First-principles data

Formula	Symmetry	System	Theory	Calculated min. direct gap [eV]	experiment
Rb2HOBr	P21/m	(010) surface, 8.8 Å film	DFT (LDA)	3.034	-
Ca2Zn2SiGe	P-6m2	(11-20) surface, 8.4 Å film	r²SCAN+D3(BJ)	0.359	-
CsCNSe	Pnma	-	BLYP	3.795	-
Ba2TiS3Se	Immm	(010) surface, 4.9 Å film	DFT-HSE06	2.300	-
TaCuSrS4	P21/m	-	DFT-HSE06	3.080	-
baddeleyite-type HfO2	-	(100) slab, 5.0 Å film	r²SCAN+SOC	4.229	bulk HfO2 (monoclinic, P21/c): smallest direct gap = 5.61 eV (powder, 300 K, diffuse reflectance)
Ca4N2BrI	R-3m	(11-20) surface, 5.6 Å film	HISS+SOC	1.571	-
AlIn2As3	Cmc21	-	DFT-PBEsol	0.316	-
CdCs2GeTe4	I-42m	(100) slab, 4.5 Å film	DFT-HSE06	2.229	-
CoLaO3	Pnma	(001) slab, 5.4 Å film	DFT-HSE06	2.662	bulk CoLaO3 (perovskite, R-3c): band gap = 0.5 eV (low-spin state, t2g to eg gap)
Be2CaP2	P-3m1	(11-20) slab, 9.3 Å film	DFT-PBEsol	1.486	-
SnGe3S2Se2	R3m	(11-20) slab, 3.9 Å film	DFT-HSE06	1.724	-